{"formula": "InAl2PAs2", "sg": "I-4m2", "case": "(100) surface, 10.1 Å film", "xc": "HSE06@PBE", "ionization potential (IP) [eV]": 5.5}
{"formula": "BC2N", "sg": "P2221", "case": "(110) surface, 10.2 Å film", "xc": "DFT-PBEsol", "ionization potential (IP) [eV]": 5.5}
{"formula": "tetradymite-type Sb2SeTe2", "sg": "R-3m", "case": "sheet, 1 layer", "xc": "PBE+D3(BJ)", "ionization potential (IP) [eV]": 4.9}
{"formula": "In₂AsSb(100)", "sg": "Pmn2₁", "case": "6.8 Å thick film", "xc": "PBE+D4", "ionization potential (IP) [eV]": 4.7}
{"formula": "molybdenum tungsten selenide Mo₃WSe₈", "case": "isolated sheet", "xc": "HSE06@PBE", "ionization potential (IP) [eV]": 5.4}
{"formula": "hexagonal diamond Si(0001)", "sg": "P6₃/mmc", "case": "15.9 Å layer with hydrogen surface passivation", "xc": "DFT-PBE", "ionization potential (IP) [eV]": 4.5}
{"formula": "gallium nitride GaN", "case": "(10-10) surface plane, 8.4 Å thick film", "xc": "RPBE+D3", "ionization potential (IP) [eV]": 5.5, "experimental value": "GaN (P63mc): ionisation energy 7.5 eV (p-type; sum of electron affinity and band gap)"}
{"formula": "LaLuO3", "sg": "P3m1", "case": "(11-20) surface, 7.5 Å film", "xc": "DFT-PBE", "ionization potential (IP) [eV]": 4.2}
{"formula": "CdI2-type MgI₂", "sg": "P-3m1", "case": "isolated sheet, 2-layer", "xc": "DFT (LDA)", "ionization potential (IP) [eV]": 6.6}
{"formula": "W₂Mo₃S₃Se₇", "sg": "Cm", "case": "isolated sheet, 2-layer", "xc": "r2SCAN+D3(BJ)", "remark": "doubtful", "ionization potential (IP) [eV]": 5.4}
{"formula": "calcium vanadium arsenide CaV₂As₂", "sg": "P-3m1", "case": "(11-20) surface plane, 3.9 Å thick film", "xc": "DFT-PBEsol", "ionization potential (IP) [eV]": 4.2}
{"formula": "NaCl-type BaO(001)", "case": "16.8 Å thick film", "xc": "DFT-PBE", "ionization potential (IP) [eV]": 3.1, "experimental value": "BaO (Fm-3m): ionisation energy 5 eV (photoemission threshold)"}
{"formula": "HfPtS2Se2", "sg": "Pm", "case": "sheet, 2 layers", "xc": "r2SCAN+D3(BJ)", "remark": "doubtful", "ionization potential (IP) [eV]": 6.1}
{"formula": "zinc chloride ZnCl₂", "sg": "R-3m", "case": "isolated sheet, 1 monolayer", "xc": "rev-vdW-DF2", "ionization potential (IP) [eV]": 8.0}
{"formula": "hafnium titanium oxide HfTiO₄", "sg": "C2/m", "case": "(100) surface plane, 6.0 Å thick film", "xc": "DFT-r2SCAN", "ionization potential (IP) [eV]": 8.0}
{"formula": "Sc₂Se₂Te", "sg": "R-3m", "case": "isolated sheet, 2-layer", "xc": "DFT-HSE06", "ionization potential (IP) [eV]": 6.2}
{"formula": "indium gallium selenide InGaSe₂", "sg": "R3m", "case": "isolated sheet, 2-layer", "xc": "TPSS", "remark": "doubtful", "ionization potential (IP) [eV]": 5.8}
{"formula": "Ge₄STe₃", "case": "isolated sheet", "xc": "DFT (LDA)", "remark": "doubtful", "ionization potential (IP) [eV]": 4.3}
{"formula": "HfO2", "sg": "Pbca", "case": "(001) surface, 10.1 Å film", "xc": "PBE0@PBE", "ionization potential (IP) [eV]": 8.8}
{"formula": "wurtzite CdTe(10-10)", "case": "12.1 Å thick film", "xc": "PBE+D3", "ionization potential (IP) [eV]": 5.3, "experimental value": "CdTe (F-43m): ionisation energy 5.7 eV"}
{"formula": "gallium phosphide GaP", "case": "(110) surface plane, 5.8 Å thick film", "xc": "vdW-DF-C09", "ionization potential (IP) [eV]": 5.3, "experimental value": "ionisation energy 6.01 eV ((110) face)"}
{"formula": "barium gallium arsenide BaGa₂As₂", "sg": "P2₁/c", "case": "(010) surface plane, 20.2 Å thick film", "xc": "DFT-PBE", "ionization potential (IP) [eV]": 4.2}
{"formula": "WO2", "sg": "R3m", "case": "sheet, 4 layers", "xc": "DFT-r2SCAN", "ionization potential (IP) [eV]": 6.5}
{"formula": "WSTe", "sg": "R3m", "case": "isolated sheet, 2-layer", "xc": "DFT (LDA)", "remark": "doubtful", "ionization potential (IP) [eV]": 6.0}
{"formula": "beta-GaAlO₃(100)", "case": "5.8 Å thick film", "xc": "HSE06@PBE", "ionization potential (IP) [eV]": 8.2}
{"formula": "Cd₄I₃Br₃Cl₂", "case": "isolated sheet", "xc": "DFT-PBE", "remark": "doubtful", "ionization potential (IP) [eV]": 6.6}
{"formula": "Al₃P₂As", "case": "slab cut parallel to the (100) plane, ~8 Å thick ({110} of the parent cubic lattice)", "xc": "DFT-PBE", "ionization potential (IP) [eV]": 5.5}
{"formula": "indium chloride InCl", "sg": "Cmcm", "case": "(001) surface plane, 6.7 Å thick film", "xc": "rSCAN", "ionization potential (IP) [eV]": 5.4}
{"formula": "Bi₄Sb₂Te₉", "sg": "C2/m", "case": "isolated sheet, 2-layer", "xc": "PBE+D3(BJ)", "ionization potential (IP) [eV]": 4.9}
{"formula": "cristobalite-like GeSe₂(110)", "sg": "I-42d", "case": "8.1 Å thick film", "xc": "DFT-PBE", "ionization potential (IP) [eV]": 5.8}
{"formula": "BiSbSe₂Te", "sg": "R3m", "case": "isolated sheet, 1 monolayer", "xc": "HSE06@PBE", "remark": "doubtful", "ionization potential (IP) [eV]": 5.3}
{"formula": "Si₃GeSn₂(100)", "sg": "I-4m2", "case": "4.1 Å layer with hydrogen surface passivation", "xc": "DFT-PBEsol", "ionization potential (IP) [eV]": 4.9}